DFT results

LiCrAsO in Pmma
functional: r2SCAN
resistivity times mean free path along worst axis: 340 ×10⁻¹⁶ Ω m²
spin polarisation of current: -45 %

PaRbCsBr6 in P-31c
functional: r2SCAN+rVV10
field gradient Vzz (Cs): 3.46 ×10²¹ V/m²
field gradient's asymmetry (Cs): 0.00
quadrupole coupling size (Cs): 0.287 MHz
highest NQR line (Cs): 0.061 MHz
field gradient Vzz (Rb): 3.43 ×10²¹ V/m²
field gradient's asymmetry (Rb): 0.00

AmAuKSe3 in Cmcm
functional: r2SCAN+rVV10
largest spin moment within a sphere: 5.81 μB
best other order less best altermagnet: -89 meV per magnetic atom

Zn2Sn2As3N in C2
functional: r2SCAN
electrons per atom (filled shells, Zn 3d): 10
band centre from the Fermi level (filled shells, Zn 3d): -6.89 eV
electrons per atom (filled shells, Sn 5s): 1.3
band centre from the Fermi level (filled shells, Sn 5s): -8.07 eV
electrons per atom (filled shells, Sn 5p): 1.9
band centre from the Fermi level (filled shells, Sn 5p): -4.29 eV

CoKP3O9 in P-6c2
functional: r2SCAN+U
volume: 13.4 Å³ per atom
measured: volume = 13.25 Å³/atom (298 K, diffraction)

PtBaNa2H8 in P-3m1
functional: r2SCAN
electron density of states mass: 1.0 m_e
effective density of conduction states at 300 K: 2.7e+19 per cm³
distance to the next conduction band: 1.72 eV
hole mass: 0.75 m_e
hole density of states mass: 1.1 m_e
effective density of valence states at 300 K: 3e+19 per cm³

Ni4YbCaGe2 in P-6m2
functional: r2SCAN
electrons per atom (filled shells, Ge 4s): 1.4
band centre from the Fermi level (filled shells, Ge 4s): -9.57 eV
electrons per atom (filled shells, Ge 4p): 3.4
band centre from the Fermi level (filled shells, Ge 4p): -3.64 eV

In4Pd5Hf in P4/mmm
functional: r2SCAN
nearest neighbours (Hf–Pd): 2.78 Å
nearest neighbours (Pd–In): 2.82 Å

Ag3MgCa4 in P4/mmm
functional: r2SCAN
bulk modulus: 35 GPa

Pa2K2O5F2 in I4/mmm
functional: r2SCAN
nearest neighbours (Pa–O): 2.12 Å
nearest neighbours (Pa–F): 2.35 Å
nearest neighbours (K–F): 2.62 Å

ScMnKTe3 in Cmcm
functional: r2SCAN+rVV10
energy above hull: 0.0 meV/atom
cohesive energy: 3.87 eV/atom
density: 4.70 g/cm³
formation energy with spin-orbit coupling: -1.173 eV/atom

AlAg2Mg6 in Immm
functional: r2SCAN
nearest neighbours (Mg–Ag): 2.70 Å
nearest neighbours (Ag–Al): 2.71 Å
nearest neighbours (Mg–Al): 2.94 Å

Sc3AlN in Pm-3m
functional: r2SCAN
mean Bader charge (Sc): 1.45 e
mean Bader charge (Al): -2.28 e
mean Bader charge (N): -2.07 e

NpIn2SrBr8 in P2/m
functional: r2SCAN+rVV10
distance to the next valence band of its spin: 0.00 eV

BiPtMg3 in P21/m
functional: r2SCAN
plasma frequency: 3.67 eV
rms Fermi velocity: 6.75 ×10⁵ m/s
resistivity times mean free path: 26.9 ×10⁻¹⁶ Ω m²
lowest plasma frequency: 2.12 eV
highest plasma frequency: 4.39 eV
resistivity times mean free path along best axis: 19.6 ×10⁻¹⁶ Ω m²

Cr2MoC in Cmcm
functional: r2SCAN
remark: metallic, and in good metals electrons carry most of the heat
bulk over shear modulus: 2.01
longitudinal sound speed: 7.97 km/s
transverse sound speed: 4.36 km/s
mean sound speed: 4.86 km/s
Debye temperature: 662 K
minimum lattice thermal conductivity: 1.9 W/(m K)

C17H13CuN3O6 in C2
functional: r2SCAN+rVV10
formation energy: -0.25 eV per atom

Pt2CoNb in P4/mmm
functional: r2SCAN
mean Bader charge (Nb): 1.54 e
mean Bader charge (Co): 0.19 e
mean Bader charge (Pt): -0.87 e

U(PO4)F in Pnma
functional: r2SCAN+U
formation energy: -3.24 eV per atom

BiVO4 in Pbcn
functional: HSE06
calculated least direct gap: 3.73 eV
calculated band gap with spin-orbit coupling: 3.49 eV
calculated least direct gap with spin-orbit coupling: 3.49 eV

MnAs2F12 in P-1
functional: HSE06
calculated band gap: 5.43 eV

Th3Pt4Al4 in Immm
functional: r2SCAN
states at Fermi level with spin-orbit coupling: 0.52 per eV per atom

InRhTb in P-62m
functional: r2SCAN
unscreened plasma energy of free electrons: 3.46 eV
least unscreened plasma energy over polarisations: 2.93 eV
lowest plasmon: 13.16 eV
sunlight absorbed by an opaque piece: 41 %
daylight through a 10 nm film: 27 %
width of hyperbolic range: 0.00 eV

CsRbSiSe2S in C2/m
functional: r2SCAN+rVV10
band centre from the valence band top (filled shells, Se 4p): -1.14 eV
electrons per atom (filled shells, S 3p): 4.7
band centre from the valence band top (filled shells, S 3p): -2.87 eV